Q: What does DFT-PBEsol give for matlockite-type BaBrF (P4/nmm)?
A: The volume is 24.4 Å³/atom.
Measurements on BaBrF (P4/nmm) find a volume of 25.20 Å³/atom (diffraction).

Task: estimate the DFT-PBEsol result for C3HfZr2 (I4/mmm).
Answer: volume 12.6 Å³/atom

Task: estimate the PET-OMAD-S+D3(BJ) (machine-learned potential) result for zinc-blende gallium(III) arsenide (biaxially strained by -4.5% in the (001) plane).
Answer: volume 21.0 Å³/atom
In experiments on unstrained GaAs (F-43m), the volume is 22.59 Å³/atom (diffraction).

Task: estimate the DFT-PBEsol result for Au2HfSn (Fm-3m).
Answer: volume 19.3 Å³/atom

Task: estimate the AM05 result for rutile stannic oxide (P42/mnm).
Answer: volume 12.6 Å³/atom
When it is measured, the volume is 11.92 Å³/atom (diffraction).

Task: estimate the DFT-r2SCAN result for shandite Ni3S2Sn2 (external pressure of 7.5 GPa).
Answer: volume 15.1 Å³/atom
As measured, Ni3S2Sn2 (R-3m) at ambient pressure has a volume of 16.19 Å³/atom (diffraction).

Q: What does MACE-MPA-0 (machine-learned potential) give for fcc copper?
A: The volume is 12.1 Å³/atom.
Experiment gives it a volume of 11.60 Å³/atom (diffraction).

Task: estimate the DFT-r2SCAN result for Al3CuIr (P3m1).
Answer: volume 15.2 Å³/atom

Q: What does PET-OMat-S (machine-learned potential) give for AlB3N4 (P-43m)?
A: The volume is 7.1 Å³/atom.

Q: What does r²SCAN+rVV10 give for brucite (H2MgO2)?
A: The volume is 7.7 Å³/atom.
Experiment gives it a volume of 8.20 Å³/atom (diffraction).

Q: What does DFT (LDA) give for K4ClF3 (Pm-3m)?
A: The volume is 20.9 Å³/atom.

Task: estimate the DFT-PBEsol result for RbN3 (P4/mmm) (at 8 GPa).
Answer: volume 15.2 Å³/atom

Q: What does PBEsol+D3 give for half-Heusler lithium zinc arsenide (F-43m)?
A: The volume is 16.6 Å³/atom.

Q: What does SevenNet-0 (machine-learned potential) give for BeS2Zn (P3m1)?
A: The volume is 17.4 Å³/atom.

Q: What does DFT-PBE give for Ca2ZnN2 (I4/mmm) (at 4 GPa)?
A: The volume is 15.6 Å³/atom.
In experiments on Ca2ZnN2 (I4/mmm) at ambient pressure, the volume is 16.26 Å³/atom (diffraction).

Q: What does PET-OMat-S+D3(BJ) (machine-learned potential) give for MgAgAs-type AuScSn?
A: The volume is 22.2 Å³/atom.
Experiment gives it a volume of 22.04 Å³/atom (diffraction).

Task: estimate the rVV10 result for B2 ScCu (Pm-3m).
Answer: volume 17.4 Å³/atom
In experiments on it, the volume is 17.26 Å³/atom (diffraction).

Task: estimate the PET-OMAD-S (machine-learned potential) result for AgMo3 (Pm-3m).
Answer: volume 15.4 Å³/atom

Task: estimate the PET-OMat-S (machine-learned potential) result for ScInN2 (P3m1).
Answer: volume 15.3 Å³/atom

Task: estimate the DFT-PBE result for β-brass (CuZn) (Pm-3m).
Answer: volume 13.1 Å³/atom
Experiment gives CuZn (Pm-3m) a volume of 12.77 Å³/atom (diffraction).

Task: estimate the LDA+SOC result for L12 TiPd3 (Pm-3m).
Answer: volume 14.1 Å³/atom
When TiPd3 (Pm-3m) is measured, the volume is 13.94 Å³/atom (diffraction).

Q: What does CHGNet 0.3.0 (machine-learned potential) give for delafossite CuLaO2 (R-3m) (external pressure of 4 GPa)?
A: The volume is 17.7 Å³/atom.
Experiment gives CuLaO2 (R-3m) at ambient pressure a volume of 18.10 Å³/atom (diffraction).

Q: What does r²SCAN+rVV10 give for BaBi2Mg2 (P-3m1)?
A: The volume is 34.0 Å³/atom.
Experiment gives BaBi2Mg2 (P-3m1) a volume of 33.63 Å³/atom (diffraction).

Task: estimate the DFT-PBEsol result for CaPbS2 (P4/mmm).
Answer: volume 24.2 Å³/atom

Task: estimate the DFT-PBE result for AgPt (P-3m1).
Answer: volume 16.5 Å³/atom

Q: What does BKS (force field) give for β-cristobalite silicon dioxide (I-42d) (biaxially strained by -3% in the (001) plane)?
A: The volume is 16.0 Å³/atom.
Experiment gives unstrained SiO2 (P3221) a volume of 12.54 Å³/atom (diffraction).

Q: What does PET-OMat-S (machine-learned potential) give for cubic boron nitride?
A: The volume is 5.9 Å³/atom.
In experiments on it, the volume is 5.91 Å³/atom (diffraction).

Task: estimate the Stillinger-Weber (force field) result for cubic cadmium telluride.
Answer: volume 34.4 Å³/atom
When it is measured, the volume is 34.01 Å³/atom (diffraction).

Task: estimate the DFT-PBEsol result for YB6 (Pm-3m).
Answer: volume 9.7 Å³/atom

Task: estimate the PET-OMat-S (machine-learned potential) result for beryllium carbide (Be2C) (Fm-3m) (biaxially strained by -1.5% in the (001) plane).
Answer: volume 6.6 Å³/atom
Experimentally, unstrained Be2C (Fm-3m) has a volume of 6.77 Å³/atom (diffraction).

Q: What does DFT-r2SCAN give for In2NSb (P-4m2)?
A: The volume is 24.0 Å³/atom.

Task: estimate the Stillinger-Weber (force field) result for Hg4SSe3 (P-43m).
Answer: volume 27.4 Å³/atom